At the MACE-MPA-0 (machine-learned potential) level, TiIrSi2 (P4/mmm) (remark: doubtful: it relaxed to a cell whose proportions differ from the given one's by over 8%) shows a lowest optical phonon frequency at Γ (imaginary shown as negative) of 115.2 cm^-1. According to DFT (PBE), omega-Nb has an average Fermi velocity of 4.497 10⁵ m/s. According to PET-MAD-S 1.6 (machine-learned potential), CoNiSi4 (R-3m) (uniaxial strain ε = -0.8% along [0001]) has an elastic strain energy of 0.692 meV atom⁻¹ and a uniaxial stress (+ tensile, − compressive) of -2.173 GPa. At the DFT-LDA level, Nb3Mo3RhAl (Pmm2) shows a DOS within ~0.2 eV of E_F of 1.177 states/eV per atom. According to DFT-LDA, ordered Zr0.5Ti0.5Sn (Pmn2_1) (-1.5% (010) biaxial strain) has an elastic strain energy of 4.117 meV atom⁻¹ and a mean in-plane stress σ_∥ (positive = tensile) of -2.072 GPa. According to MEAM (force field), TiN (uniaxial strain ε = -1% along [110]) has a lowest optical phonon frequency at Γ (imaginary shown as negative) of 536.9 cm^-1. According to PBE+D3(BJ), ordered MoS1.75Se0.25 (Pm) has an atomic volume of 18 Å³/atom. According to DFT (r2SCAN), HfZrVN3 (P3m1) (remark: doubtful) has an atomic volume of 11 Å³/atom. According to PBE+U, EuYNi2B8 (I4/mmm) has an E_form of -0.5 eV per atom. At the DFT (PBEsol) level, MgCdZn2S4 (P3m1) (uniaxial strain ε = -2% along [0001]) shows a CBM effective mass of 0.16 mₑ. According to DFT (PBE), Sn3CGe2 (I-4m2) (+2.25% equibiaxial strain in (001), other strain components zero) has a mean NN distance of 2.529 Å, a shortest Ge–neighbor distance in the first coordination shell of 2.661 Å and a longest Ge–X distance (X = first-shell neighbor) of 2.668 Å. According to DFT (PBE), hexagonal FeSe has a net magnetization of 1.2 μ_B/atom. At the HSE06@PBE level, Ga7AlN8 (P3m1) (+2% biaxial strain in the (0001) plane, other dimensions held) shows a calculated band gap E_g of 3.1 eV. According to DFT (PBEsol), GeSi2 (C2/m) (uniaxial strain ε = +3.6% along [100]) has a lattice parameter a of 13.39 Å, a b of 3.893 Å, a lattice parameter c of 5.497 Å, a ρ of 3.320 g cm⁻³, a mean NN distance of 2.381 Å and a shortest Si–neighbor distance in the first coordination shell of 2.365 Å. According to PET-OMat-S (machine-learned potential), FeCoNi2 (R3m) (at 3 gigapascals) has an atomic volume of 11 Å³/atom. According to hybrid DFT (HSE06), a freestanding sheet of Sc2BiSbSe4Te2 (both in-plane lattice constants changed by +2%) has a calculated E_g^dir of 1.902 eV. At the PBE+D3(BJ) level, Si5C3 (R3m) (at 3 GPa) shows a DOS within ~0.2 eV of E_F of 0.288 states/eV per atom. According to DFT (PBE), ordered W0.5Mo0.5O3 (Cmm2) (at 3 gigapascals) (remark: doubtful) has a hole effective mass m_h* harmonically averaged over directions of 1.704 mₑ. According to LDA+U+SOC, half-Heusler TiCoSb (F-43m) (at 4 gigapascals) (remark: without LO-TO splitting) has an ω_max(Γ) of 278 cm^-1. Experimentally, TiCoSb (half-Heusler, F-43m) at ambient pressure has a highest zone-centre phonon of 264 cm⁻¹ (300 K, Raman spectroscopy). At the MACE-MPA-0 (machine-learned potential) level, ZrTiSn2S8 (P2/m) (remark: doubtful: it includes the strain energy of another functional's geometry) shows an E_form of -0.8 eV per atom. According to DFT (PBE), Pr2CrC2 (Pnma) has an E_form of -0.1 eV per atom. According to DFT (PBE), ZnSnO3 (C2/m) has a shortest Sn–neighbor distance in the first coordination shell of 2.003 Å and a longest Sn–X distance (X = first-shell neighbor) of 2.225 Å. At the PET-OMAD-S (machine-learned potential) level, NbVSe5 (Pmn2_1) (remark: doubtful: it relaxed to a cell whose proportions differ from the given one's by over 8%) shows an atomic volume of 25 Å³/atom. At the DFT (PBE) level, SnS2 (Fd-3m) (+1.5% (001) biaxial strain) shows a ρ of 4.078 g cm⁻³, a mean NN distance of 2.589 Å, a shortest Sn–neighbor distance in the first coordination shell of 2.589 Å, a longest Sn–X distance (X = first-shell neighbor) of 2.619 Å and an out-of-plane strain normal to (001) of -1.373 %. In experiments on unstrained SnS2 (hexagonal, P-3m1), the density is 4.5 g/cm³. At the revTPSS level, TaNbCN (R3m) (remark: doubtful: it includes the strain energy of another functional's geometry) shows an E_form of -0.9 eV per atom. According to DFT (r2SCAN), BaTi2O5 (C2/m) (-3% (001) biaxial strain) has a hole effective mass m_h* harmonically averaged over directions of 5.550 mₑ. At the PW91 level, Hf3Co4Ni2Si6 (F222) shows a DOS within ~0.4 eV of E_F of 0.622 states/eV per atom. According to DFT (PBEsol), HfZrTi2O8 (Imm2) (+1.6% equibiaxial strain in (001), other strain components zero) has a calculated band gap E_g of 2.4 eV. At the SevenNet-l3i5 (machine-learned potential) level, AuAgPdSn (P3m1) shows an E_form of 0.1 eV per atom. At the PET-MAD-S 1.6 (machine-learned potential) level, HgZn4S3Se2 (Cm) shows a shear modulus (VRH average) of 27.09 GPa, a Hill Young's modulus E_H of 71.23 GPa, an isotropic Poisson ratio (VRH) of 0.315, a polycrystalline P-wave velocity of 4.306 km/s, an aggregate shear-wave velocity V_S of 2.239 km/s and a θ_D from the mean sound velocity of 266.2 K. According to DFT (PBE), a freestanding sheet of PdTaNbS6 (ε = +6% along the shortest lattice translation, zero transverse strain) has a DOS within ~0.2 eV of E_F of 0.083 states/eV per atom, an elastic strain energy of 34.82 meV atom⁻¹ and a uniaxial stress as force per unit width (positive for tension) of 5.453 N/m. At the DFT (PBE) level, YTaO4 (Cmmm) (remark: doubtful) shows a CBM effective mass of 0.88 mₑ.